DFT results

Within r2SCAN, Sc<sub>6</sub>C<sub>2</sub>O<sub>3</sub> in C2/m is found to have a calculated electronic band gap of 0.00 eV.
Within r²SCAN, Reuss's bound at 300 K, HfNi5 in F-43m is found to have a r2SCAN-calculated K<sub>Reuss</sub> at 300 K of 194.7 GPa.
BaAu<sub>2</sub>Sn<sub>2</sub> in P4/nmm was studied in r2SCAN, where its formation energy equals -0.64 eV atom⁻¹.
Within r2SCAN, clinoenstatite (magnesium metasilicate) (remark: without LO-TO splitting) is found to have a highest phonon wavenumber at q = 0 (without LO–TO splitting) of 1152 1/cm. Experimentally, MgSiO3 (R-3) has a highest zone-centre phonon of 802 cm⁻¹ (powder, 293 K, Raman spectroscopy).
Within Meep, on r²SCAN, PdIrO<sub>4</sub> in P2/m is found to have an image contrast of the mask's dense lines of 97.7 % and a reticle-induced offset in best focus between two pitches of 6.0 nm.
Within r2SCAN, Ca<sub>2</sub>ZnSi in Amm2 is found to have a formation energy of -0.43 eV atom⁻¹.
Within r²SCAN+rVV10, AgMg<sub>2</sub>InSe<sub>4</sub> in Pmn2<sub>1</sub> is found to have a magnetization M of 0.00 μB per atom.
Within r2SCAN, the (111) face of Ti<sub>2</sub>WIn in Fm-3m is found to have a WF of 4.02 eV.
AgZnInTe<sub>3</sub> in Cm was studied in G0W0 with spin-orbit coupling, where its calculated electronic band gap equals 0.92 eV.
CoPt<sub>3</sub>O<sub>6</sub> in Cmmm was studied in PBEsol+DMFT at 600 K with no U on the anions, where its DMFT absorption onset (α = 5 μm⁻¹) in the insulating state equals 0.9 eV, its α(633 nm) from DMFT equals 20.0 per μm, its DMFT-calculated reflectivity R at λ = 633 nm equals 36 %, its paramagnetic band gap in the DMFT optical calculation equals 0.5 eV and its DMFT solar absorptance of an insulating film 200 nm thick equals 83 %.
Within r2SCAN, the (111) face of La<sub>2</sub>GdSi<sub>2</sub> in P4/mbm is found to have a surface energy γ of 1.12 J m⁻².
Within vdW-DF-cx, Sb<sub>2</sub>TeS<sub>2</sub> in R3m is found to have a formation energy of -0.23 eV atom⁻¹.
Cu<sub>2</sub>CoSiO<sub>5</sub> in C2/m was studied in Boltzmann equation in r²SCAN+U, where its relative contribution of phonon coherences to the lattice thermal conductivity at 300 K (BTE, r2SCAN+U) equals 10.00 % and its mean relative phonon linewidth at 300 K (BTE, r2SCAN+U) equals 3.40 %.
Within r2SCAN, Zn<sub>2</sub>WO<sub>4</sub> in C2/c is found to have a bulk modulus K of 92 GPa.
stillwellite-type NdSiBO<sub>5</sub> in P3<sub>1</sub> was studied in Boltzmann equation in r²SCAN, where its fractional contribution of intermode tunnelling to κ<sub>ph</sub> at T = 300 K from the phonon Boltzmann equation in r2SCAN equals 8.09 %, its max-to-min anisotropy ratio of the phonon thermal conductivity at 300 K from r²SCAN BTE calculations equals 1.62, its r2SCAN phonon thermal conductivity κ<sub>ph</sub> in the direction of poorest heat conduction at 300 K equals 3.79 W/m-K, its ⟨Γ/ω⟩ (phonon BTE, r2SCAN, 300 K) equals 1.52 % and its κ<sub>l</sub>,avg (300 K, phonon BTE, r2SCAN) equals 4.57 W/m-K.
Within r2SCAN, the (113) face of Ni<sub>6</sub>GaAs in P4/mmm is found to have a WF of 4.67 eV.